Computed values

DFT (r2SCAN) gives Gd2MoO6 [I41/acd] an average volume per atom of 13.4 Å3/atom.
DFT (r2SCAN) predicts that Sc6P2S [P21/c] has an average volume per atom of 20.0 Å3/atom.
DFT (r2SCAN) predicts that Na2AgF4 [P21/c] has an average volume per atom of 13.5 Å3/atom.
DFT (r2SCAN) predicts that Au5Sb [P-62m] has an average volume per atom of 18.8 Å3/atom.
DFT (r2SCAN) predicts that CaZn2Al3 [P6/mmm] has an average volume per atom of 18.6 Å3/atom.
r²SCAN+rVV10 gives LaNpTe6 [Amm2] an average volume per atom of 31.5 Å3/atom.
DFT (r2SCAN) gives LaCoSn2 [Cmcm] an average volume per atom of 23.4 Å3/atom.
DFT (r2SCAN) gives Sc3As2Te [I4/mmm] an average volume per atom of 22.1 Å3/atom.
DFT (r2SCAN) predicts that VCr2Ga2 [C2/m] has an average volume per atom of 14.5 Å3/atom.
DFT (r2SCAN) predicts that TlIn3F10 [Pmma] has an average volume per atom of 14.8 Å3/atom.
DFT (r2SCAN) gives Sc4Pt2Cu [R-3m] an average volume per atom of 19.3 Å3/atom.
DFT (r2SCAN) predicts that Ti5Ir [Cmmm] has an average volume per atom of 16.2 Å3/atom.
DFT (r2SCAN) gives Sr2CmOsO6 [P21/c] an average volume per atom of 14.3 Å3/atom.
DFT (r2SCAN) gives YAgAuIn [F-43m] an average volume per atom of 20.9 Å3/atom.
r²SCAN+rVV10 predicts that C2H2O4Pb [P212121] has an average volume per atom of 11.4 Å3/atom. In the lab, it shows a volume of 11.78 Å³/atom (297 K, diffraction).
DFT (r2SCAN) predicts that Zr2MoAu [P4/mmm] has an average volume per atom of 19.2 Å3/atom.